First-principles data

According to DFT-r2SCAN, Ti₂VMoC₄ (#160) has a volume of 9.9 Å³/atom.
At the BEEF-vdW level, Cs₂MgSi (#63) shows a volume of 44.1 Å³/atom.
At the DFT-r2SCAN level, BaRh3Ge2 (P6/mmm) shows a volume of 18.3 Å³/atom.
According to DFT-r2SCAN, ordered Rb₀.₅K₂.₅As (#156) has a volume of 38.1 Å³/atom.
At the DFT-PBEsol level, Be₃HgS₄ (#215) shows a volume of 16.6 Å³/atom.
According to MACE-MPA-0 (machine-learned potential), W₂RuIr₄Cu (#156) has a volume of 14.5 Å³/atom.
At the DFT-PBEsol level, Ga₆AsP₄Sb (#1) shows a volume of 21.9 Å³/atom.
According to r2SCAN+rVV10, W₈Cr (#139) has a volume of 15.4 Å³/atom.
At the DFT (LDA) level, SrMgZn₂ (#166) shows a volume of 23.5 Å³/atom.
According to DFT-PBEsol, Ca3CdZn2N2As2 (Pm) has a volume of 18.1 Å³/atom.
According to DFT-r2SCAN, NaAg₂Tl₃S₆ (#12) has a volume of 21.3 Å³/atom.
According to MACE-MPA-0 (machine-learned potential), ordered RbMg₀.₅Zn₀.₅AuTe₂ (#21) has a volume of 35.5 Å³/atom.
At the DFT-HSE06 level, CsC (#62) (remark: doubtful: the cell isn't fully relaxed) shows a volume of 31.8 Å³/atom.
At the DFT-HSE06 level, ordered In₀.₅Al₀.₅P₀.₂₅As₀.₇₅ (#156) shows a volume of 24.9 Å³/atom.
According to DFT-HSE06, BaTaSbO₆ (#149) has a volume of 15.8 Å³/atom.
According to DFT-PBEsol, α-copper indium diselenide has a volume of 24.1 Å³/atom. Measurements on CuInSe2 (I-42d) find a volume of 24.24 Å³/atom (diffraction).
At the DFT-r2SCAN level, Sc4Nb4Bi3As (Amm2) shows a volume of 21.4 Å³/atom.
According to MACE-MPA-0 (machine-learned potential), Ba₃AlGaGeSi (#9) has a volume of 31.3 Å³/atom.
At the DFT-PBEsol level, Au₃Cu₂ (#164) shows a volume of 16.0 Å³/atom.
At the DFT-r2SCAN level, γ′-trinickel aluminide (#221) shows a volume of 11.0 Å³/atom.
According to SevenNet-0+D3(BJ) (machine-learned potential), ordered ZrSe₀.₅S₀.₅ (#7) has a volume of 18.6 Å³/atom.
At the PET-OMat-S+D3(BJ) (machine-learned potential) level, Sb2SeS3 (Cm) shows a volume of 23.6 Å³/atom.
According to PET-OMAD-S (machine-learned potential), WSnS₃Te (#44) has a volume of 25.2 Å³/atom.
According to DFT-r2SCAN, Li₃TaNb₂Co₃Al₃ (#9) has a volume of 13.4 Å³/atom.
According to DFT-r2SCAN, FeCu₂Co₂Pt₄ (#8) has a volume of 13.4 Å³/atom.
At the vdW-DF-C09 level, Ca₂MoO₅ (#107) shows a volume of 14.4 Å³/atom.
According to rev-vdW-DF2, ordered AuAsSe₀.₅S₀.₅ (#7) has a volume of 22.8 Å³/atom.
At the DFT-PBEsol level, NdRu2CP (Cmcm) shows a volume of 14.7 Å³/atom.
According to DFT-r2SCAN, BiSbIn₆S₁₂ (#6) has a volume of 24.0 Å³/atom.
According to DFT-r2SCAN, SrPd₂Sb (#62) has a volume of 22.6 Å³/atom.
At the DFT-r2SCAN level, KC₂N₂Br (#12) shows a volume of 23.4 Å³/atom.
According to DFT-PBEsol, Pb₃Sn₂SeTe₄ (#44) has a volume of 31.5 Å³/atom.